Crystal & Symmetry & Case & Functional & Remark & Result & measured \\
\hline
tetragonal PbRuBa2O6 & P4/mmm & uniaxial strain ∥ [100]: +1.2% & GGA-PBEsol & - & net magnetization 0.28 Bohr magnetons per atom & - \\
rhombohedral zinc silicon nitride & R3m & - & GGA-PBEsol & - & direction-averaged hole mass m_h (harmonic mean) 0.567 m₀; VRH shear modulus G 93.26 GPa; VRH Young's modulus 239.6 GPa; elastic stiffness constant C11 336.2 GPa; elastic stiffness constant C12 121.8 GPa & - \\
monoclinic AlGa5N3Sb3 & Pm & - & SCAN & - & electronic density of states near the Fermi level (within about 0.4 eV) 0.124 states/eV per atom & - \\
rhombohedral germanium(II) selenide & R3m & - & MACE-MPA-0 (machine-learned potential) & - & elastic stiffness constant C44 16.32 GPa; Poisson's ratio from the Hill-averaged bulk and shear moduli 0.287; v_L (polycrystal) 3.057 km s⁻¹; polycrystalline transverse sound velocity 1.672 km s⁻¹; elastic Debye temperature θ_D 193.8 K & - \\
CaMnPb & P4/nmm & - & PET-OMat-S (machine-learned potential) & not the ground state & bulk elastic modulus 41 GPa & - \\
trigonal Pt3S2Se4 & P-3m1 & - & PBE+D3(BJ) & - & formation energy -0.39 eV per atom & - \\
orthorhombic Pb3Si5 & Pmm2 & (001) in-plane biaxial strain of +2% & r²SCAN & - & V/N 27.4 A^3/atom & - \\
trigonal ordered Zr0.5Ti0.5Br1.5Cl1.5 & P31m & (0001) in-plane biaxial strain of +0.5% & PBE+D3(BJ) & - & unit cell dimension a 6.545 angstrom; lattice constant c 5.962 angstrom; calculated density 3.643 g/cm^3; lattice strain perpendicular to the (0001) planes -0.044 % & - \\
rhombohedral WTaCN & R3m & - & MACE-MPA-0 (machine-learned potential) & - & elastic stiffness constant C11 300.9 GPa; elastic stiffness constant C12 326.8 GPa; elastic stiffness constant C13 242.8 GPa; elastic stiffness constant C33 439.8 GPa; elastic stiffness constant C44 -294.5 GPa & - \\
trigonal Te & P3121 & +1% uniaxial strain along [11-20] & DFT-LDA & - & V/N 31.1 A^3/atom & unstrained Te (P3121): volume 33.94 Å³/atom (diffraction) \\
monoclinic ordered Ge0.25Si0.75O2 & C2 & - & GLLB-SC & - & calculated minimum direct energy gap 8.074 eV & - \\
hexagonal boron nitride & - & uniaxial strain ∥ [1-100]: +3% & GFN1-xTB (tight binding) & - & V/N 9.4 A^3/atom & unstrained BN (P63/mmc): volume 9.04 Å³/atom (diffraction) \\